Computed values

Cd3HgSe4 [Amm2]
functional: PBEsol
average volume per atom: 28.4 Å^3/atom

Hf4TeS [P-6m2], P-6m2 order with 50% unlike pairs
functional: PET-OMAD-S (machine-learned potential)
average volume per atom: 21.0 Å^3/atom

Ti10Zn8InGa [I4/mmm]
functional: PBEsol
average volume per atom: 15.2 Å^3/atom

RhCu [P3m1], at 2 GPa
functional: PBEsol
average volume per atom: 12.5 Å^3/atom

W2AlInSe8 [Cm]
functional: PBEsol
average volume per atom: 21.8 Å^3/atom

Ni3Cu5 [P4mm], +1% [110] uniaxial strain
functional: PBEsol
average volume per atom: 11.0 Å^3/atom

Mg2Hg6S5Se3 [P3m1], biaxial ε∥ = +1.2%, (11-20) plane
functional: PBEsol
average volume per atom: 26.3 Å^3/atom

tetragonal CaTiO3 [I4/mcm]
functional: r²SCAN
average volume per atom: 11.2 Å^3/atom
lab value: volume = 11.76 Å³/atom (298 K, diffraction)

CuLaOTe [P4/nmm]
functional: r²SCAN
average volume per atom: 20.4 Å^3/atom

Zr6CrAs2 [P-62m], 10 GPa
functional: r²SCAN
average volume per atom: 18.3 Å^3/atom

Be2Sn2P3As [C2]
functional: vdW-DF2
average volume per atom: 22.1 Å^3/atom

Ba3ZnO4 [Amm2]
functional: r²SCAN
average volume per atom: 21.9 Å^3/atom

TiAgNiGa [F-43m]
functional: LAK
average volume per atom: 15.1 Å^3/atom

CsHg [P-1]
functional: PBEsol
average volume per atom: 45.8 Å^3/atom

Pd7In [I4/mmm], -4.5% [001] uniaxial strain
functional: PBEsol
average volume per atom: 15.0 Å^3/atom

FePt4Ni4 [I4/mmm], -1.6% uniaxial strain along [100]
functional: EAM (force field)
average volume per atom: 12.3 Å^3/atom